Calculated properties

compound, symmetry, case, experiment, functional, remark, E_f [eV per atom]
Sc2O3, Pna21, -, Sc2O3 (Ia-3): formation enthalpy -1909.9 kJ/mol (298 K), r2SCAN, -, -3.78
Ti₂CS₂, "I4/mmm, #139", -, -, r2SCAN+rVV10, -, -0.96
VFe3N, Pm-3m, -, -, revPBE, doubtful: it includes the strain energy of another functional's geometry, -0.07
K₂AgF₄, "C2/m, #12", -, -, LDA, doubtful: it includes the strain energy of another functional's geometry, -2.18
NbW3Se8, Pmm2, -, -, optB88-vdW, doubtful: it includes the strain energy of another functional's geometry, -0.60
Mn₆TeSe₅, "R32, #155", -, -, PBEsol, doubtful: it includes the strain energy of another functional's geometry, -0.38
TlNaBa₂I₆, "P4/mmm, #123", -, -, PBE, -, -1.37
Cd₃Cu₄O₇, "Imm2, #44", -, -, SevenNet-0 (machine-learned potential), -, -0.69
TiMoAl₆, "P4/mmm, #123", -, -, PBEsol, -, -0.36
Sr₅Hg₄Al, "P4/mmm, #123", -, -, r2SCAN, doubtful: it includes the strain energy of another functional's geometry, -0.49
TaNbO₅, "Pm, #6", -, -, LDA, -, -3.11
In₂Al₄N₃Sb₃, "P3m1, #156", -, -, r2SCAN, doubtful: it includes the strain energy of another functional's geometry, -0.30
TaTiAl₁₀, "P312, #149", -, -, PET-OMat-S (machine-learned potential), -, -0.18
Hf₄CNS₂, "P312, #149", -, -, PBE, -, -1.46
ZrHfPb₂, "Pmma, #51", -, -, PET-OMat-S (machine-learned potential), -, -0.02
BaSrNiAsO6, P4/nmm, -, -, PBE, doubtful: it includes the strain energy of another functional's geometry, -1.71
CSiO₄, "Cmmm, #65", -, -, MACE-MPA-0 (machine-learned potential), doubtful: it relaxed to a cell whose proportions differ from the given one's by over 8%, -1.05
Ga₂PN, "Ima2, #46", Ima2-ordered, -, SCAN, doubtful: it includes the strain energy of another functional's geometry, -0.27
HfRu2VO8, P-4m2, -, -, LAK, doubtful: it includes the strain energy of another functional's geometry, -2.14
RbAu5, P6/mmm, -, -, PBE, -, -0.20
NaLaHf₂O₆, "P4/mmm, #123", -, -, r2SCAN, doubtful: it includes the strain energy of another functional's geometry, -3.60
Sn₃Si₇, "I4̄m2, #119", -, -, r2SCAN, -, 0.14
Co₂PdGe, "Fm3̄m, #225", -, -, SevenNet-l3i5 (machine-learned potential), -, -0.06
TaSi₇C₈, "R3m, #160", -, -, PBE, -, -0.16
L12 FePt3, Pm-3m, -, formation enthalpy -82.6 kJ/mol (give or take 0.024), PET-OMat-S (machine-learned potential), not the ground state, -0.21
α-BeSO₄, -, -, "formation enthalpy -281 kcal/mol, or -2.03 eV/atom (298 K)", rSCAN, doubtful: it includes the strain energy of another functional's geometry, -1.97
Nb₃Ti₂N₅, "I4/mmm, #139", -, -, PBEsol, -, -1.52
Li₂Ag₃In₃, "Cm, #8", -, -, PET-OMAD-S (machine-learned potential), -, -0.21
Ag₃Zn₃InSn, "Pm, #6", -, -, SevenNet-0 (machine-learned potential), -, -0.01
Ni₄GeSi, "C2/m, #12", -, -, PBE, doubtful: it includes the strain energy of another functional's geometry, -0.26
DyMn3Rh3As4, Amm2, -, -, PBE, -, -0.47
WSSe, "P3̄m1, #164", -, -, PW91, doubtful: it includes the strain energy of another functional's geometry, -0.69